## Li2ReBr6 (space group P-31m)
r²SCAN results
remark: not the ground state
maximum spin magnetic moment on a single atom: 2.201 μB

## Ag2MnCr2S6 (space group C2/m, No. 12), (010) slab, 5.1 Å film
HSE06 results
maximum spin magnetic moment on a single atom: 3.640 μB

## NiRhF6 (space group P312, No. 149)
HSE06 results
maximum spin magnetic moment on a single atom: 1.796 μB

## PbFe2HfO6 (space group Pmn21, No. 31), (010) slab, 11.1 Å film
HSE06 results
remark: not the ground state
maximum spin magnetic moment on a single atom: 4.164 μB

## C-type Lu2Si2O7, niobium at the silicon position, 1 in 6
r²SCAN results
remark: doubtful: two programs disagree under PBEsol
maximum spin magnetic moment on a single atom: 0.456 μB

## KMnF3 (space group P21/m, No. 11), (001) slab, 8.8 Å film
r²SCAN results
remark: not the ground state
maximum spin magnetic moment on a single atom: 4.624 μB

## Na2AuCoO4 (space group Amm2, No. 38), (010) slab, 9.0 Å film
HISS results
remark: not the ground state
maximum spin magnetic moment on a single atom: 1.788 μB

## BaCaRu2O8 (space group R-3, No. 148)
PBEsol results
maximum spin magnetic moment on a single atom: 0.858 μB

## perovskite SmRhO3
r²SCAN-L results
maximum spin magnetic moment on a single atom: 4.917 μB

## CdO (space group I4/m, No. 87), neutral cadmium vacancy defect, 24-atom cell
r²SCAN results
remark: doubtful
maximum spin magnetic moment on a single atom: 0.771 μB

## Mn2CuAs2O8 (space group P-1), (001) surface, 6.2 Å film
r²SCAN results
maximum spin magnetic moment on a single atom: 4.220 μB

## FeF2 (space group C2/m, No. 12), (110) slab, 12.0 Å film
WC results
remark: not the ground state
maximum spin magnetic moment on a single atom: 3.715 μB

## Na3MoO3F3 (space group R3, No. 146), neutral fluorine vacancy defect, 30-atom cell
PBEsol results
remark: doubtful: the result may have an error that comes from the set-up or the analysis
maximum spin magnetic moment on a single atom: 0.300 μB

## Gd3CuO6 (space group P-1, No. 2), (110) slab, 8.8 Å film
PBEsol results
maximum spin magnetic moment on a single atom: 6.835 μB

## UO2Br (space group Cmcm, No. 63)
TASK results
maximum spin magnetic moment on a single atom: 1.177 μB

## LiVSi2O6 pyroxene
rVV10 results
maximum spin magnetic moment on a single atom: 1.797 μB

## BaEr2NiO5 (space group Immm)
r²SCAN+SOC results
maximum spin magnetic moment on a single atom: 2.851 μB
maximum on-site orbital magnetic moment (absolute value): 1.043 μB
expt.: ordered moment = 7.9 μB (for Er, 4 K, neutron powder diffraction)

## CaBi2ZrO6 (space group R3, No. 146), neutral zirconium-on-bismuth antisite (site 2 of 2), 30-atom cell
B1WC results
remark: doubtful: differences from other cells or methods may come from unequal k-meshes, smearings or other settings
maximum spin magnetic moment on a single atom: 0.393 μB

## Ca2MnSbO6 (space group C2/m)
PBEsol+U results
remark: not the ground state
maximum spin magnetic moment on a single atom: 3.825 μB

## V2OH2F2 (space group C2/c, No. 15)
LDA results
maximum spin magnetic moment on a single atom: 1.830 μB

## ilmenite-type ZnSiO3 (space group R-3), W substituting for Si, 1 in 8
PBEsol results
remark: doubtful: the result may have an error that comes from the set-up or the analysis
maximum spin magnetic moment on a single atom: 0.993 μB

## FeCoPtNi (space group I-4m2, No. 119), (100) slab, 3.7 Å film
HSE06 results
maximum spin magnetic moment on a single atom: 3.504 μB

## NpAl3 (space group Pm-3m, No. 221)
PBEsol results
maximum spin magnetic moment on a single atom: 3.504 μB
expt.: ordered moment = 1.3 μB (for Np, roughly, at a low temperature, by neutron diffraction and Mössbauer spectroscopy, on a polycrystal)

## 3R-YCuO2, rhodium at the copper position, 25% Rh
r²SCAN+D3(BJ)-ATM results
remark: doubtful: differences from other cells or methods may come from unequal k-meshes, smearings or other settings
maximum spin magnetic moment on a single atom: 1.377 μB